Simulation summary

Ga2BSbAs2 in P3m1 was studied in PBEsol, where its C13 equals 33.78 GPa, its C33 equals 174.8 GPa, its C44 equals 44.63 GPa, its Poisson's ratio (Hill) equals 0.226, its hardness (Vickers, empirical estimate) equals 7.878 GPa and its speed of sound (longitudinal, polycrystalline) equals 5.154 km/s.
Within rev-vdW-DF2, Ba2Bi2Se5 in P-3m1 is found to have a C13 of 27.24 GPa, a C33 of 50.50 GPa, a C44 of 29.44 GPa and a Poisson's ratio (Hill) of 0.263.
Within PBE, Ti2PbSnO6 in R-3 is found to have a C13 of 44.18 GPa, a C33 of 118.9 GPa, a C44 of 20.03 GPa, a Poisson's ratio (Hill) of 0.330, a speed of sound (longitudinal, polycrystalline) of 5.006 km/s and a v_t (polycrystal) of 2.520 km/s.
Co2CCl2 in P-3m1 was studied in rVV10, where its C13 equals 20.28 GPa, its C33 equals 62.50 GPa, its C44 equals 7.14 GPa, its highest spin magnetic moment among all atomic sites equals 0.791 μB and its Poisson's ratio (Hill) equals 0.360.
Within PBEsol, WP (tungsten phosphide) in I41md (fixed TaP cell) is found to have a C13 of 120.1 GPa, a C33 of 263.9 GPa, a C44 of 99.31 GPa, a Poisson's ratio (Hill) of 0.265, a speed of sound (longitudinal, polycrystalline) of 5.241 km/s and a v_t (polycrystal) of 2.965 km/s.
Within r²SCAN, anti-NiAs-type niobium nitride is found to have a C13 of 163.6 GPa, a C33 of 669.2 GPa, a C44 of 210.6 GPa, a Poisson's ratio (Hill) of 0.237, a speed of sound (longitudinal, polycrystalline) of 8.610 km/s and a v_t (polycrystal) of 5.055 km/s. In experiments on NbN (hexagonal epsilon-NbN, P63/mmc), the Poisson's ratio is 0.272 (ceramic, 300 K, ultrasonic interferometry), the longitudinal speed of sound is 8.77 km/s (ceramic, 300 K, ultrasonic interferometry) and the transverse speed of sound is 4.91 km/s (ceramic, 300 K, ultrasonic interferometry).
Pb2CGe in P3m1 was studied in LDA, where its C13 equals 39.94 GPa, its C33 equals 131.7 GPa, its C44 equals 27.34 GPa, its Poisson's ratio (Hill) equals 0.309, its speed of sound (longitudinal, polycrystalline) equals 3.385 km/s and its v_t (polycrystal) equals 1.780 km/s.
Within LDA, La2YAlO6 in R-3 is found to have a C13 of 102.5 GPa, a C33 of 268.1 GPa, a C44 of 34.15 GPa, a Poisson's ratio (Hill) of 0.373, a speed of sound (longitudinal, polycrystalline) of 5.978 km/s and a v_t (polycrystal) of 2.692 km/s.
Within LDA, Zn2SeTe in P3m1 is found to have a C13 of 35.03 GPa, a C33 of 121.1 GPa, a C44 of 22.60 GPa, a Poisson's ratio (Hill) of 0.305, a speed of sound (longitudinal, polycrystalline) of 4.147 km/s and a v_t (polycrystal) of 2.198 km/s.
Within PBE, ZrZn2Al in P4/mmm is found to have a C13 of 60.66 GPa, a C33 of 165.3 GPa, a C44 of 75.15 GPa, a Poisson's ratio (Hill) of 0.222, a speed of sound (longitudinal, polycrystalline) of 5.552 km/s and a v_t (polycrystal) of 3.319 km/s.
Within rev-vdW-DF2, NbTiN2 in P4/mmm is found to have a C13 of 129.3 GPa, a C33 of 655.2 GPa, a C44 of 122.0 GPa, a Poisson's ratio (Hill) of 0.267, a speed of sound (longitudinal, polycrystalline) of 8.697 km/s and a v_t (polycrystal) of 4.902 km/s.
ScInN2 in R-3m was studied in PBEsol, where its C13 equals 102.3 GPa, its C33 equals 358.8 GPa and its C44 equals 86.02 GPa.
YSi2TaO8 in I-4m2 was studied in LDA, where its C13 equals 145.6 GPa, its C33 equals 508.2 GPa, its C44 equals 98.31 GPa, its Poisson's ratio (Hill) equals 0.306, its speed of sound (longitudinal, polycrystalline) equals 7.959 km/s and its v_t (polycrystal) equals 4.207 km/s.
SiSSe in P3m1 (fixed GeSSe cell) was studied in LDA, where its C13 equals 9.54 GPa, its C33 equals 29.13 GPa, its C44 equals 15.13 GPa and its Poisson's ratio (Hill) equals 0.180.
Ge2SnTiO6 in R3m was studied in PBE, where its C13 equals 59.21 GPa, its C33 equals 140.2 GPa, its C44 equals 27.13 GPa, its Poisson's ratio (Hill) equals 0.353, its speed of sound (longitudinal, polycrystalline) equals 5.598 km/s and its v_t (polycrystal) equals 2.671 km/s.
tetragonal lead titanate was studied in rev-vdW-DF2, where its C13 equals 72.60 GPa, its C33 equals 51.67 GPa, its C44 equals 58.28 GPa, its Poisson's ratio (Hill) equals 0.252, its speed of sound (longitudinal, polycrystalline) equals 4.285 km/s and its v_t (polycrystal) equals 2.467 km/s. When it is measured, the C13 is 99 GPa (single crystal, Brillouin scattering), the C33 is 70 GPa (single crystal, Brillouin scattering), the C44 is 65.1 GPa (Brillouin scattering) and the Poisson's ratio is 0.2 (tetragonal perovskite).
Within PBE+D3(BJ), Al2TeSe in R3m is found to have a C13 of 10.77 GPa, a C33 of 33.53 GPa, a C44 of 9.15 GPa and a Poisson's ratio (Hill) of 0.248.
Within PBEsol, GaB2N2P in P3m1 (fixed AlB2N2P cell) is found to have a C13 of 106.4 GPa, a C33 of 578.1 GPa, a C44 of 135.0 GPa, a Poisson's ratio (Hill) of 0.259, a speed of sound (longitudinal, polycrystalline) of 9.693 km/s and a v_t (polycrystal) of 5.529 km/s.
Within LDA, B11 ZrAg in P4/nmm is found to have a C13 of 113.2 GPa, a C33 of 181.3 GPa, a C44 of 85.98 GPa, a Poisson's ratio (Hill) of 0.313, a speed of sound (longitudinal, polycrystalline) of 4.943 km/s and a v_t (polycrystal) of 2.578 km/s.
Within PBEsol+D3, Cd3ZnS3Se in R3m is found to have a C13 of 60.93 GPa, a C33 of 115.6 GPa and a C44 of 15.89 GPa.
Li2NbBiO6 in R3 was studied in LDA, where its C13 equals 26.14 GPa, its C33 equals 118.0 GPa, its C44 equals 21.36 GPa, its Poisson's ratio (Hill) equals 0.316, its speed of sound (longitudinal, polycrystalline) equals 4.516 km/s and its v_t (polycrystal) equals 2.342 km/s.
Na3Li3Sb2 in P3m1 was studied in PBE, where its C13 equals 4.30 GPa, its C33 equals 54.77 GPa and its C44 equals 8.15 GPa.
InGa3S4 in P3m1 was studied in rVV10, where its C13 equals 13.14 GPa, its C33 equals 40.03 GPa, its C44 equals 10.53 GPa and its Poisson's ratio (Hill) equals 0.258.
GaVC2 in R3m was studied in PBE, where its C13 equals 94.99 GPa, its C33 equals 269.8 GPa, its C44 equals 48.05 GPa, its Poisson's ratio (Hill) equals 0.325, its speed of sound (longitudinal, polycrystalline) equals 7.109 km/s and its v_t (polycrystal) equals 3.617 km/s.
Y3Sc2InN6 in P3m1 was studied in r²SCAN, where its C13 equals 89.95 GPa, its C33 equals 365.9 GPa, its C44 equals 109.8 GPa, its Poisson's ratio (Hill) equals 0.231, its speed of sound (longitudinal, polycrystalline) equals 7.676 km/s and its v_t (polycrystal) equals 4.539 km/s.
Within optB88-vdW, LiAlSe2 (lithium aluminum selenide) in R-3m is found to have a C13 of 16.64 GPa, a C33 of 85.07 GPa, a C44 of 27.14 GPa, a Poisson's ratio (Hill) of 0.205, a speed of sound (longitudinal, polycrystalline) of 4.939 km/s and a v_t (polycrystal) of 3.009 km/s.
Within r²SCAN, Al3P2As in P3m1 is found to have a C13 of 42.52 GPa, a C33 of 171.1 GPa, a C44 of 43.53 GPa, a Poisson's ratio (Hill) of 0.258, a hardness (Vickers, empirical estimate) of 7.454 GPa and a speed of sound (longitudinal, polycrystalline) of 7.308 km/s.
Within PBEsol, CaHgOS in P63mc is found to have a C13 of 50.42 GPa, a C33 of 104.0 GPa, a C44 of 14.76 GPa, a Poisson's ratio (Hill) of 0.366, a speed of sound (longitudinal, polycrystalline) of 3.954 km/s and a v_t (polycrystal) of 1.815 km/s.
Within WC, ZrMg in Pm-3m is found to have a C13 of 70.66 GPa, a C33 of 89.92 GPa, a C44 of 66.44 GPa and a Poisson's ratio (Hill) of 0.319.
AlGa2P2As in I-4m2 was studied in PBEsol, where its C13 equals 58.30 GPa, its C33 equals 122.4 GPa and its C44 equals 60.14 GPa.
YSc2InN4 in I-4m2 was studied in PBEsol, where its C13 equals 113.9 GPa, its C33 equals 344.1 GPa and its C44 equals 134.9 GPa.
Within r²SCAN, TaRuCoAl in P4mm is found to have a C13 of 137.6 GPa, a C33 of 408.4 GPa, a C44 of 92.39 GPa, a Poisson's ratio (Hill) of 0.303, a speed of sound (longitudinal, polycrystalline) of 5.702 km/s and a v_t (polycrystal) of 3.032 km/s.